Calculated properties

Q: What does band alignment in G0W0 (on r2SCAN's bands) give for the (001) face of GeAsSe in Pnna, No. 52?
A: The G₀W₀ ionisation potential (IP) is 6.61 eV and the G0W0 electron affinity of the most stable surface is 4.06 eV.

Q: What does band alignment in G0W0 (on r2SCAN's bands) give for the (01-12) face of delafossite LuAgO2?
A: The G₀W₀ ionisation potential (IP) is 6.51 eV and the G0W0 electron affinity of the most stable surface is 2.56 eV.

Q: What does band alignment in G0W0 (on r2SCAN's bands) give for the (2-1-12) face of LaBiGeO6 in P312, No. 149?
A: The G₀W₀ ionisation potential (IP) is 7.86 eV and the G0W0 electron affinity of the most stable surface is 3.75 eV.

Q: What does band alignment in G0W0 (on r2SCAN's bands) give for the (10-14) face of Pb3TiO6 in R3, No. 146?
A: The G₀W₀ ionisation potential (IP) is 6.96 eV and the depth of the G0W0 quasiparticle conduction band edge below the vacuum level is 4.21 eV.

Q: What does band alignment in G0W0 (on r2SCAN's bands) give for the (110) face of Li2ZnGeO4 in I-4, No. 82?
A: The G₀W₀ ionisation potential (IP) is 8.36 eV and the G0W0 electron affinity of the most stable surface is 2.30 eV.

Task: estimate the band alignment in G0W0 (on r2SCAN's bands) result for the (01-12) face of UWO6 in R-3, No. 148.
Answer: G₀W₀ ionisation potential (IP) 9.50 eV and depth of the G0W0 quasiparticle conduction band edge below the vacuum level 5.86 eV

Task: estimate the band alignment in G0W0 (on r2SCAN's bands) result for the (10-1) face of Tl2AlTeI3 in P2_1, No. 4.
Answer: G₀W₀ ionisation potential (IP) 5.72 eV and G0W0 electron affinity of the most stable surface 3.01 eV

Task: estimate the band alignment in G0W0 (on r2SCAN's bands) result for the (010) face of PbHfO4 in Pc, No. 7.
Answer: G₀W₀ ionisation potential (IP) 8.65 eV and G0W0 electron affinity of the most stable surface 5.85 eV

Task: estimate the band alignment in G0W0 (on r2SCAN's bands) result for the (0001) surface of CsAs4O6Br in P6/mmm.
Answer: G₀W₀ ionisation potential (IP) 7.80 eV and G0W0 electron affinity of the most stable surface 2.58 eV

Q: What does band alignment in G0W0 (on r2SCAN's bands) give for the (01-12) face of TlGaF6 in R-3, No. 148?
A: The G₀W₀ ionisation potential (IP) is 12.90 eV and the G0W0 electron affinity of the most stable surface is 6.74 eV.

Q: What does band alignment in G0W0 (on r2SCAN's bands) give for the (01-12) surface of alpha-quartz-type GaAsO4 in P3121?
A: The G₀W₀ ionisation potential (IP) is 10.85 eV and the G0W0 electron affinity of the most stable surface is 4.22 eV.

Task: estimate the band alignment in G0W0 (on r2SCAN's bands) result for the (001) face of PbHfF8 in P4/mmm, No. 123.
Answer: G₀W₀ ionisation potential (IP) 13.17 eV and G0W0 electron affinity of the most stable surface 7.53 eV

Task: estimate the band alignment in G0W0 (on r2SCAN's bands) result for the (001) face of GeS2 in P4_2/nmc, No. 137.
Answer: G₀W₀ ionisation potential (IP) 7.00 eV and depth of the G0W0 quasiparticle conduction band edge below the vacuum level 4.26 eV

Task: estimate the band alignment in G0W0 (on r2SCAN's bands) result for the (2-1-16) face of TlZn2TaO6 in R3, No. 146.
Answer: G₀W₀ ionisation potential (IP) 7.43 eV and G0W0 electron affinity of the most stable surface 3.95 eV

Task: estimate the band alignment in G0W0 (on r2SCAN's bands) result for the (10-10) face of 2H-GaP.
Answer: G₀W₀ ionisation potential (IP) 6.04 eV and G0W0 electron affinity of the most stable surface 3.68 eV
When GaP (F-43m) is measured, the ionisation energy is 6.01 eV and the electron affinity is 4 eV (300 K).

Q: What does band alignment in G0W0 (on r2SCAN's bands) give for the (0001) face of delafossite AgRhO2 in R-3m, No. 166?
A: The G₀W₀ ionisation potential (IP) is 6.82 eV and the G0W0 electron affinity of the most stable surface is 5.35 eV.

Task: estimate the band alignment in G0W0 (on r2SCAN's bands) result for the (10-11) face of CdAs2O6 in P-31m, No. 162.
Answer: G₀W₀ ionisation potential (IP) 9.84 eV and G0W0 electron affinity of the most stable surface 4.94 eV

Q: What does band alignment in G0W0 (on r2SCAN's bands) give for the (0001) surface of BeTiN2 in P-3m1?
A: The G₀W₀ ionisation potential (IP) is 8.46 eV and the G0W0 electron affinity of the most stable surface is 4.83 eV.

Task: estimate the band alignment in G0W0 (on r2SCAN's bands) result for the (110) face of ZnTe.
Answer: G₀W₀ ionisation potential (IP) 6.19 eV and G0W0 electron affinity of the most stable surface 3.55 eV
Measurements on it find an ionisation energy of 5.76 eV ((110) face). Measurements on ZnTe (F-43m) find an electron affinity of 3.5 eV (approximate value).